DFT results

| Crystal | Space group | Theory | Remark | ΔHf [eV atom⁻¹] | observed |
|---|---|---|---|---|---|
| orthorhombic Er2Ba3P4S16 | #60 | GGA-PBE | - | -1.2 | - |
| K3GdF6 | P21/c | revPBE | - | -3.2 | - |
| CdCl2-type nickel dichloride | - | r2SCAN+rVV10 | - | -1.1 | formation enthalpy -1.06 eV/atom (298 K) |
| cubic rubidium calcium fluoride | - | LAK | - | -3.8 | - |
| orthorhombic cobalt monoboride | #62 | AM05 | - | -0.5 | - |
| orthorhombic calcium tantalum oxynitride | #26 | GGA-PBE | - | -2.4 | - |
| tetragonal Hg6Cs2S7 | #102 | vdW-DF-cx | - | -0.5 | - |
| O'3-sodium nickelate | #12 | optB88-vdW | - | -1.4 | - |
| yellow-phase caesium lead iodide | - | HSE06+D3 | - | -1.2 | formation enthalpy -538.9 kJ/mol (solution calorimetry in DMSO) |
| tetragonal Ga4Pb4GeS12 | #114 | vdW-DF3-opt2 | - | -0.6 | - |
| defect chalcopyrite cadmium indium telluride | - | HSE06, corrected for spin-orbit coupling | - | -0.5 | - |
| tetragonal Cd12Ge17B8O58 | #81 | optB86b-vdW | - | -1.8 | - |
| cubic yttrium dialuminide | #227 | r2SCAN+D3 | - | -0.6 | formation enthalpy -151 kJ/mol (298 K) |
| D023 HfAl3 | I4/mmm | rVV10 | - | -0.4 | formation enthalpy -148 kJ/mol (give or take 0.021, at 300 K, by direct drop calorimetry) |
| stibnite antimony(III) sulfide | - | vdW-DF-cx | - | -0.3 | formation enthalpy -36 kcal/mol (298 K) |
| rock-salt SrO | Fm-3m | HSE | - | -2.8 | formation enthalpy -592 kJ/mol (298 K, Kubaschewski thermochemical tables) |
| orthorhombic CdCu2SiS4 | #31 | GGA-PBE | - | -0.5 | - |
| monoclinic ZnB12O24H10 | #14 | PBE+D3 | - | -2.0 | - |
| Cs2AgBiBr6 | Fm-3m | rVV10 | - | -1.1 | - |
| trigonal AgTlSe2 | #162 | LDA | it relaxed far from the starting structure | 0.1 | - |
| cubic La3Te4 | #220 | SCAN | - | -1.8 | - |
| CuFeSe2 | P-42m | rVV10 | - | -0.2 | - |
| NaCl-type cesium hydride | - | AM05 | - | -0.1 | formation enthalpy -13.48 kcal/mol, or -0.2923 eV/atom (298 K, dissociation pressure) |
| alpha-PbAlO4B | - | r2SCAN+rVV10, corrected for spin-orbit coupling | - | -2.5 | - |
| Na2Ti2As2O | I4/mmm | r2SCAN+rVV10 | - | -1.4 | - |
| NdB4 | P4/mbm | PBE+D3 | - | -0.6 | formation enthalpy -266 kJ/mol (give or take 0.016, at 298 K) |
| monoclinic samarium(III) oxide | - | LAK | - | -3.7 | formation enthalpy -1820 kJ/mol (powder, 298 K, solution calorimetry) |
| B1 gadolinium arsenide | - | r2SCAN+rVV10 | - | -1.8 | formation enthalpy -74.4 kcal/mol, or -1.61 eV/atom (NaCl structure) |
| monoclinic Ga2S3 | Cc | MS2 | - | -0.7 | formation enthalpy -516 kJ/mol (298 K, thermochemical tables) |
| Ca4Al6WO16 | I-43m | LDA | - | -3.2 | - |
| lithium tungsten oxide-I | - | GGA-PBEsol | - | -2.3 | formation enthalpy -1604 kJ/mol (trigonal) |
| hexagonal sodium peroxide | #189 | rev-vdW-DF2 | - | -1.2 | formation enthalpy -510.9 kJ/mol (298 K) |